Calculated properties

Task: estimate the r²SCAN+rVV10 result for GaLiN₄Si₂ (Pc).
Answer: volume 9.9 Å³ per atom

Task: estimate the DFT-PBEsol result for Pd₂Ta (Immm).
Answer: net moment 0.00 μB per atom

Q: What does DFT-HSE06 give for Ge₂SbSe₆Tl (P1)?
A: The calculated band gap is 1.79 eV.

Q: What does DFT-r2SCAN give for Ti6H (P-31m)?
A: The plasma energy in r2SCAN is 3.54 eV, the resistivity at 300 K of a square wire 8 nm wide in r2SCAN is 100.0 μΩ cm, the phonon-limited resistivity at 77 K by Ziman's formula in r2SCAN is 19.32 μΩ cm, the rise of the phonon-limited resistivity with temperature at 300 K in r2SCAN is 0.36 % per K, the Drude lifetime of the electrons at 300 K in r2SCAN is 3.4 fs and the ratio of the highest to the lowest resistivity by direction is 1.45.

Task: estimate the r²SCAN linear response, Monte Carlo result for NiAs-type MnTe (transition: Néel).
Answer: Néel temperature by linear response 388 K
As measured, it has a Néel temperature of 307 K (thermopower in magnetic field).

Task: estimate the r²SCAN+rVV10 result for Sr3Hg11Te2 (R-3m).
Answer: volume 28.1 Å³ per atom

Q: What does derived from HSE06 and from r²SCAN's bands fitted to HSE06's (with spin-orbit coupling) give for Ba₂S₃Zn (Pnma) (temperature: 300, bands: hse06, carriers: holes, doping: 19)?
A: The calculated band gap with spin-orbit coupling is 2.91 eV.
Experiment gives it a band gap of 3.18 eV (powder, optical absorption spectrum).

Q: What does DFT-r2SCAN give for LaTh2 (Immm)?
A: The net moment is 0.00 μB per atom.

Task: estimate the PBEsol, Reuss's bound at 300 K result for B2 YbZn (Pm-3m).
Answer: Reuss bulk modulus at 300 K by PBEsol 47 GPa

Task: estimate the r²SCAN+rVV10 result for Sb₂Zn (P4₃2₁2).
Answer: field gradient Vzz at Sb -28.13 10²¹ V/m², asymmetry η of the gradient at Sb 0.77 and frequency of ¹²¹Sb's highest NQR line 101.42 MHz

Task: estimate the r²SCAN+rVV10 result for LiSrAlP2 (P3m1).
Answer: calculated band gap 0.92 eV

Task: estimate the DFT-PBE result for AcBaIn₆ (Fm3̄m) (wavelength: 633, thickness: 10).
Answer: least plasma energy over polarisations 5.07 eV, reflectance at 633 nm 77 %, plasmonic quality −ε1/ε2 at 633 nm 1.30, lightness L* 89, redness a* 3 and yellowness b* 3

Task: estimate the DFT-r2SCAN result for MgPd₂Pr (Fm3̄m).
Answer: volume 20.6 Å³ per atom

Task: estimate the r²SCAN+U result for CrO₃Tl (Pnma).
Answer: calculated band gap 0.50 eV

Q: What does DFT (LDA) give for FO₂V (Cc)?
A: The calculated band gap is 1.34 eV.

Task: estimate the DFT-HSE06 result for NaNbO₂ (P6̄m2).
Answer: calculated band gap 2.16 eV

Task: estimate the a learned potential, harmonic, on a structure that the potential relaxed and DFT didn't result for B₄Ca₄KNa₃O₁₂ (P1).
Answer: lowest optical phonon at Γ (negative if imaginary) by a learned potential 52 cm⁻¹, highest phonon at Γ without the LO shift by a learned potential 1320 cm⁻¹, lowest phonon among the waves that double the cell (negative if imaginary) by a learned potential 34 cm⁻¹, most imaginary phonon (negative, or 0 if there is none) by a learned potential 0 cm⁻¹, top of the phonon spectrum by a learned potential 1390 cm⁻¹ and mean phonon frequency by a learned potential 453 cm⁻¹

Task: estimate the DFT-HSE06 result for Ga₂O₄Pb (Ama2).
Answer: calculated least direct gap 4.80 eV

Q: What does rev-vdW-DF2 give for BaCaH₂I₂ (P4mm)?
A: The density is 4.61 g/cm³ and the energy above competing phases is 64 meV/atom.

Task: estimate the DFT-r2SCAN result for Br₂I₂RbTl (I4mm).
Answer: energy of formation -0.99 eV per atom

Task: estimate the r²SCAN+rVV10 result for Br₄Cl₂MgSn₂ (C2/m).
Answer: net moment 0.00 μB per atom

Task: estimate the r²SCAN+rVV10 result for SbSr₃Te₃Y (P4/mmm).
Answer: calculated Kane energy of the transition across the least direct gap 1.97 eV

Q: What does a learned potential, which relaxed it where DFT didn't give for Ba₂SiZn (P6₃/mmc)?
A: The volume, as a learned potential alone relaxes it is 36.04 Å³ per atom, the formation energy, as a learned potential alone relaxes it is -0.332 eV per atom and the energy above rivals, as a learned potential alone relaxes it is 31 meV per atom.

Q: What does DFT-r2SCAN give for Ca2YS3 (C2/m)?
A: The density is 3.31 g/cm³, the energy above competing phases is 20 meV/atom, the cohesive energy is 5.23 eV/atom and the states at Fermi level is 0.29 per eV per atom.